DFT results

According to GGA-PBEsol, tetragonal dicopper sulfide (uniaxial strain ε = +0.5% along [110]) has an electron effective mass of 0.29 mₑ.

At the GGA-PBEsol level, Li₂TaNbS₆ (lithium tantalum niobium sulfide) [R3, no. 146] shows an electron effective mass of 0.84 mₑ.

According to GGA-PBEsol, Li₃AuH₄O₄ [Cm, no. 8] has an electron effective mass of 0.71 mₑ.

At the RPBE level, Al₃PAs₂ [Cmc2₁, no. 36] (+3% strain along the [010] axis, no transverse cell relaxation) shows an electron effective mass of 0.33 mₑ.

Experimentally, CdGa2S4 (I-4) has an electron mass of 0.19 m_e (single crystal, in the basal plane, 10 K, analysis of measured exciton spectra). According to LDA, CdGa2S4 [Fd-3m] has an electron effective mass of 0.10 mₑ.

Experiment gives unstrained AlAs (F-43m) an electron mass of 0.71 m_e (density-of-states, X minimum). According to GGA-PBEsol, zinc-blende AlAs [F-43m] (+0.5% biaxial strain in the (001) plane) (remark: doubtful: the result may have an error that comes from the set-up or the analysis) has an electron effective mass of 0.32 mₑ.

According to GFN1-xTB (tight binding), ordered WS₀.₅Se₁.₅ [P3m1, no. 156] (-1.5% strain along the [1-100] axis, no transverse cell relaxation) (remark: doubtful) has an electron effective mass of 0.57 mₑ.

At the r²SCAN level, a free-standing 2D crystal of In₅GaSe₆ (indium gallium selenide) (both in-plane lattice constants changed by -1.5%) shows an electron effective mass of 0.20 mₑ.

According to PBE+D3(BJ), SrH₄O₃ [Pmc2₁, no. 26] (biaxial ε∥ = +0.8%, (100) plane) has an electron effective mass of 0.48 mₑ.

At the GGA-PBEsol level, SrCd₂PAs [P4mm, no. 99] shows an electron effective mass of 0.23 mₑ.

At the GGA-PBEsol level, Pb₂Cd₃S₄Se [Imm2, no. 44] shows an electron effective mass of 1.18 mₑ.

At the rev-vdW-DF2 level, ScGe₂SbS₅ [P3m1, no. 156] shows an electron effective mass of 0.74 mₑ.

At the r²SCAN level, HfSnS₄ (hafnium tin sulfide) [P-3m1, no. 164] (uniaxial strain ε = +0.8% along [11-20]) (remark: doubtful) shows an electron effective mass of 0.47 mₑ.

At the GGA-PBE level, orthorhombic zinc germanium dinitride shows an electron effective mass of 0.17 mₑ.

At the PBE+D3(BJ) level, demicheleite-(Cl) (bismuth thiochloride) shows an electron effective mass of 0.79 mₑ.

At the LDA level, cubic SrSnO3 [Pm-3m] shows an electron effective mass of 0.20 mₑ.

At the AM05 level, BaPb₂S₃ (barium lead sulfide) [P-3m1, no. 164] shows an electron effective mass of 0.24 mₑ.

According to GGA-PBEsol, Ba₂HfPbO₆ (barium hafnium lead oxide) [P4/mmm, no. 123] has an electron effective mass of 0.19 mₑ.

According to PW91, YNbO4 [Cmmm] has an electron effective mass of 0.89 mₑ.

At the GGA-PBE level, NaInTe₂ (sodium indium telluride) [I4/mcm, no. 140] (pressurized to 1 GPa) shows an electron effective mass of 0.23 mₑ.

At the revTPSS level, MoWO4 [P-6m2] shows an electron effective mass of 0.63 mₑ.

According to rev-vdW-DF2, ScGe₂SbSe₅ [P3m1, no. 156] (remark: doubtful) has an electron effective mass of 0.58 mₑ.

According to GGA-PBEsol, BaSrZr2O6 [Cm] (on the lattice of BaSrTi2O6) has an electron effective mass of 0.53 mₑ.

According to PBE+D3(BJ), ordered Bi₂S₁.₅Te₁.₅ [R3m, no. 160] (remark: doubtful: the gap is so narrow that the bands may be inverted) has an electron effective mass of 0.23 mₑ.

At the SCAN level, ordered InP₀.₈As₀.₂ [Cm, no. 8] shows an electron effective mass of 0.05 mₑ.

At the GGA-PBE level, ordered Ge₀.₅Si₀.₅O₂ [Cmmm, no. 65] (pressurized to 8 GPa) shows an electron effective mass of 0.35 mₑ.

At the PBE+D3(BJ) level, CaBi2SnO6 [R-3] (+0.75% biaxial strain in the (0001) plane) shows an electron effective mass of 0.56 mₑ.

At the GGA-PBE level, a sheet of Sc2Se2Te (+0.75% biaxial strain in its plane) shows an electron effective mass of 0.58 mₑ.

According to PBEsol+D3, ordered ZnS₀.₅Se₀.₅ [P3m1, no. 156] (biaxially strained by +2.25% in the (0001) plane, cell otherwise fixed) has an electron effective mass of 0.13 mₑ.

At the GGA-PBE level, thortveitite (scandium pyrosilicate) shows an electron effective mass of 2.07 mₑ.

According to GGA-PBE, a free-standing 2D crystal of ordered MoS₀.₅Se₁.₅ has an electron effective mass of 0.51 mₑ.

According to GGA-PBEsol, Cd₂ZnSeTe₂ [P3m1, no. 156] (biaxial ε∥ = +1.5%, (0001) plane) has an electron effective mass of 0.06 mₑ.